Computed values

## beta-InSe
r2SCAN+rVV10+SOC results
hole mass (harmonic mean over directions): 0.215 m_e
shear modulus (Hill average): 15.03 GPa
Young's modulus (Hill average): 38.19 GPa
elastic constant C11: 69.96 GPa
elastic constant C12: 23.68 GPa
observed: InSe (gamma-rhombohedral, R3m): hole mass 0.17 m_e (along c, quoted measured value from earlier work)

## Ba2SrTi3O9 [P-3m1, trigonal], -3% uniaxial strain along [11-20]
PBE results
remark: doubtful
hole mass (harmonic mean over directions): 1.160 m_e

## Li2GeS3 [Cc, monoclinic]
PBEsol results
remark: doubtful
hole mass (harmonic mean over directions): 0.769 m_e

## corundum-type In2O3 [R-3c, rhombohedral], +3% uniaxial strain along [0001]
mBJ results
remark: doubtful
hole mass (harmonic mean over directions): 1.661 m_e

## α-NaAlO2 [R-3m], +1% uniaxial strain along [1-100]
PBE results
remark: doubtful
hole mass (harmonic mean over directions): 2.356 m_e

## HgZn5S4Se2 [Cm, monoclinic], +1.5% biaxial strain in the (001) plane, other dimensions held
PBE results
hole mass (harmonic mean over directions): 0.334 m_e
energy relative to the unstrained cell: 4.363 meV/atom
mean in-plane stress, positive in tension: 2.026 GPa

## RbBSe3 [P21/c, monoclinic], -0.8% biaxial strain in the (100) plane
r2SCAN+D3(BJ) results
hole mass (harmonic mean over directions): 1.141 m_e

## ordered Ge0.5Si0.5O2 [Fmmm, orthorhombic], at 16 GPa
LDA results
hole mass (harmonic mean over directions): 1.786 m_e

## HfZrO4 [I41/a]
r2SCAN results
remark: doubtful
hole mass (harmonic mean over directions): 1.599 m_e

## cubic perovskite KPbBr3
LDA results
hole mass (harmonic mean over directions): 0.131 m_e

## ordered Sn0.25Si0.75O2 [C2, monoclinic]
PBE results
remark: doubtful
hole mass (harmonic mean over directions): 4.227 m_e

## Zn3Bi2S2Cl8 [C2/m, monoclinic]
PBE+D3(BJ) results
hole mass (harmonic mean over directions): 1.553 m_e

## Ca2TiSnO6 [P4/mmm]
SCAN results
hole mass (harmonic mean over directions): 1.186 m_e

## YInGa2O6 [R3, rhombohedral]
PBE results
hole mass (harmonic mean over directions): 2.005 m_e

## YInAlN3 [Imm2, orthorhombic]
r2SCAN results
hole mass (harmonic mean over directions): 0.510 m_e

## MgSiAs2 [Pna21]
PBE results
hole mass (harmonic mean over directions): 0.274 m_e

## Al2O3 [Pnnm, orthorhombic]
r2SCAN results
remark: doubtful
hole mass (harmonic mean over directions): 2.368 m_e

## Li2La2Ti3O10 [I4/mmm, tetragonal], at 8 GPa
PBEsol results
hole mass (harmonic mean over directions): 1.265 m_e

## In3Ga4P7 [R3m]
LDA results
hole mass (harmonic mean over directions): 0.188 m_e

## ScAlN2 [P4/mmm], -0.8% biaxial strain in the (110) plane
WC results
hole mass (harmonic mean over directions): 0.275 m_e

## Si2N2O [Cmc21], -4.5% biaxial strain in the (010) plane
PBEsol results
remark: doubtful
hole mass (harmonic mean over directions): 2.540 m_e

## ordered AlP0.25Sb0.75 [Pmm2, orthorhombic], -1% biaxial strain in the (001) plane
PBE+D3 results
hole mass (harmonic mean over directions): 0.317 m_e
energy relative to the unstrained cell: 1.575 meV/atom
mean in-plane stress, positive in tension: -0.940 GPa

## ordered ZrGe0.5Si0.5O4 [I-4m2, tetragonal]
PBE results
hole mass (harmonic mean over directions): 2.801 m_e

## BaPbZr2O6 [P4/mmm, tetragonal]
GLLB-SC results
remark: doubtful
hole mass (harmonic mean over directions): 1.915 m_e